* ZrNb2H6 (space group Immm): r²SCAN+rVV10 bulk modulus 172 GPa
* Pb9TiO11 (space group P4, #75): r²SCAN+rVV10 bulk modulus 34 GPa
* CsBa2Bi2O7 (space group I4mm, #107): r2SCAN bulk modulus 87 GPa
* La2SiP (space group Cmcm, #63): LDA bulk modulus 77 GPa
* ErFe4B (space group P6/mmm): r2SCAN bulk modulus 157 GPa
* Na2SnS3 (space group Cmc21, #36): r2SCAN bulk modulus 26 GPa
* Ti3Ru4Si (space group Im-3m): r2SCAN bulk modulus 246 GPa
* Li5Mn6O12 (space group P1, #1): r²SCAN+U bulk modulus 103 GPa
* Ca2Al3Sn (space group Cm, #8): r2SCAN bulk modulus 52 GPa
* Cs5K4Au (space group I4/mmm, #139): r2SCAN bulk modulus 3 GPa
* VCoAs (space group Pnma, #62): r2SCAN bulk modulus 171 GPa
* Sc2O2Se (space group P63/mmc, #194): r2SCAN bulk modulus 138 GPa
* ScPtGa (space group Pnma): r2SCAN bulk modulus 135 GPa
* Cu2HgSiSeS3 (space group Cm, #8): r²SCAN+rVV10 bulk modulus 80 GPa
* beryllium selenide (space group P63/mmc, #194): r2SCAN bulk modulus 93 GPa; vs measured: BeSe (zinc blende (B3), F-43m): bulk modulus 92.2 GPa (powder, 300 K)
* stannite copper zinc germanium sulfide: r²SCAN+rVV10 bulk modulus 87 GPa
* zinc blende germanium carbide: r2SCAN bulk modulus 190 GPa
* Si2Se (space group Cmcm): r²SCAN+rVV10 bulk modulus 40 GPa
* MgNi2O4 (space group I41/amd): r²SCAN+U bulk modulus 168 GPa
* double perovskite La2NiTiO6: r²SCAN+U bulk modulus 168 GPa
* Hf2IrGe (space group P21/m, #11): r2SCAN bulk modulus 152 GPa
* layered perovskite Rb2MgF4: r2SCAN bulk modulus 47 GPa
* Heusler ScPd2In: PBEsol bulk modulus 137 GPa
* Sc5MoN6 (space group P-1): r2SCAN bulk modulus 221 GPa
* HfO2 (space group P42/nmc): r²SCAN+rVV10 bulk modulus 210 GPa; vs measured: HfO2 (PbCl2 type, Pnma): bulk modulus 340 GPa
* Y3GeN (space group P4/mbm, #127): PBEsol bulk modulus 99 GPa
* ReNi2 (space group Immm, #71): r2SCAN bulk modulus 298 GPa
* PtS (space group P42/m): r2SCAN bulk modulus 159 GPa
* Y6IrO12 (space group R-3, #148): r2SCAN bulk modulus 155 GPa
* ScMnSi (space group P-62m, #189): r2SCAN bulk modulus 97 GPa
* Na2O (space group Fm-3m): r²SCAN+U bulk modulus 53 GPa; vs measured: bulk modulus 55.6 GPa (synchrotron powder X-ray diffraction in a diamond anvil cell)
* dolomite-type SrSn(BO3)2 (space group R-3, #148): r2SCAN bulk modulus 118 GPa